Computed values

Crystal, Space group, System, observed, Theory, Remark, Result
anatase-type ZrO2, I41/amd, -, ZrO2 (phase not stated): static permittivity 25 (approximate value), PBE, -, εs 16.8
trigonal LuYO₃, "P3m1, #156", "+1% uniaxial strain along [11-20], other dimensions held", -, PBEsol, doubtful, longest Lu–X distance (X = first-shell neighbor) 2.214 angstrom
trigonal Nb₃W₂Mo, "P3m1, #156", +0.8% uniaxial strain along [11-20], -, revPBE, -, DOS within ~0.2 eV of EF 0.656 states/eV per atom
monoclinic ordered Cd₀.₅Zn₀.₅O, "Cm, #8", +2% biaxial strain in the (001) plane, -, PBEsol, -, average volume per atom 14.0 Å3/atom
orthorhombic CoNi₃Si₈, "Pmmm, #47", at 5 GPa, -, PBEsol, -, calculated band-gap energy 0.00 eV
monoclinic NiAl, "C2/m, #12", +1% biaxial strain in the (010) plane, -, LDA, -, DOS within ~0.2 eV of EF 0.518 states/eV per atom; energy relative to the unstrained structure 2.123 meV/atom; average of the two in-plane principal stresses (tension taken as positive) 2.787 GPa
AuCu3-type LaBi₃, -, -, -, PBE, -, lowest zone-center optical phonon frequency (negative if imaginary) 68.02 1/cm
monoclinic SrC₂, -, -, -, HSEsol, -, calculated lowest direct band-gap energy E_dir 3.880 eV
trigonal Al₆P₅N, "P31m, #157", "+2.4% biaxial strain in the (0001) plane, other dimensions held", -, HSE06@PBE, -, calculated lowest direct band-gap energy E_dir 2.256 eV
orthorhombic Fe₃Pt₂Ni₃, "Pmmm, #47", +1.5% shear strain between [100] and [010], -, PET-OMat-S (machine-learned potential), -, energy relative to the unstrained structure 1.052 meV/atom; τ_shear 1.806 GPa
Sn₃SSe₃Te₂, -, sheet, -, HSE06, -, calculated band-gap energy 0.56 eV
hexagonal Ga₃V₃As₈, "P6̄, #174", -, -, SevenNet-0 (machine-learned potential), -, average volume per atom 25.1 Å3/atom
HfZrSiGeO8, I-4m2, +3% uniaxial strain along [110], -, PBE, -, energy relative to the unstrained structure 4.462 meV/atom; uniaxial stress (tension positive) 4.334 GPa
Sn3S2Se, C2/m, +2% uniaxial strain along [001], -, HSE06@PBE, -, calculated lowest direct band-gap energy E_dir 0.614 eV
trigonal ordered Cd₀.₅Zn₀.₅Te, "P3m1, #156", -, -, PBE+D3, -, lowest zone-center optical phonon frequency (negative if imaginary) 30.41 1/cm
orthorhombic YSc₂Al₃N₆, "Amm2, #38", -, -, PET-OMAD-S+D3(BJ) (machine-learned potential), without LO-TO splitting, highest-frequency Γ mode without LO–TO splitting 726 1/cm
hexagonal ScZn₃C₂, "P6/mmm, #191", -, -, WC, without LO-TO splitting, highest-frequency Γ mode without LO–TO splitting 475 1/cm
In₂Te₃, -, sheet, -, HSE06, -, calculated band-gap energy 1.34 eV
Gd2CoTiO6, Fm-3m, -, -, rev-vdW-DF2+U, -, DOS(EF) 0.246 states/eV per atom; spin polarisation near the Fermi level 95.79 %; maximum spin magnetic moment on a single atom 6.865 μB
hexagonal Hf₂TcFe₃, "P6₃/mmc, #194", -, -, PBE, -, lattice parameter a 4.950 angstrom; c-axis lattice parameter 8.315 angstrom
BaCa2Ti3O9, Cmmm, on the lattice of BaSr2Ti3O9, -, revPBE, doubtful, directional harmonic mean hole mass ⟨1/mh*⟩⁻¹ 1.211 m₀
hexagonal Nb₂VN₃, "P6̄m2, #187", -, -, PET-OMAD-S (machine-learned potential), -, average volume per atom 10.0 Å3/atom
orthorhombic Co₂AlO₄, "Imma, #74", -, -, r2SCAN, -, magnetic moment 0.00 μB per atom
Zn2SSe, P3m1, "+3% biaxial strain in the (0001) plane, other dimensions held", -, PBE, doubtful, mean clamped-ion dielectric constant 6.630; isotropically averaged refractive index n(λ → ∞) 2.575
tetragonal TiCo₂Al, "P4/mmm, #123", -1.5% uniaxial strain along [001], -, PBEsol, -, average volume per atom 11.9 Å3/atom
cubic Mg₃Cu₃As₄, "P4̄3m, #215", -, -, revPBE+D3(BJ), -, DOS within ~0.2 eV of EF 0.506 states/eV per atom
Hf2WTiO8, C2/m, +0.8% biaxial strain in the (010) plane, -, PBE, -, lattice parameter a 9.716 angstrom; unit-cell parameter b 6.195 angstrom; c-axis lattice parameter 4.838 angstrom; density 8.174 g/cm^3; mean nearest-neighbour (NN) spacing 2.026 angstrom; minimum first-shell distance around Hf 2.068 angstrom
rhombohedral SbI₃, -, -, "highest zone-centre phonon 177 cm⁻¹ (powder, Au mode, dispersed in Nujol, infrared absorption)", PBE+D3(BJ), without LO-TO splitting, highest-frequency Γ mode without LO–TO splitting 165 1/cm
AlF3, Pm-3m, -, AlF3 (R-3c): band gap 11.0 eV (approximate value), GW (G₀W₀@LDA), -, calculated lowest direct band-gap energy E_dir 13.37 eV
Nb, Fm-3m, -, Nb (Im-3m): volume 18.07 Å³/atom (diffraction), GFN1-xTB (tight binding), -, average volume per atom 19.1 Å3/atom
orthorhombic CaZn₃S₄, "Amm2, #38", -, -, PBE, -, lowest zone-center optical phonon frequency (negative if imaginary) 34.09 1/cm; mean clamped-ion dielectric constant 5.177; isotropically averaged refractive index n(λ → ∞) 2.275
tetragonal Nb₂MnB₂, "P4/mbm, #127", spins alternating (100) planes, -, PBEsol, -, average volume per atom 11.0 Å3/atom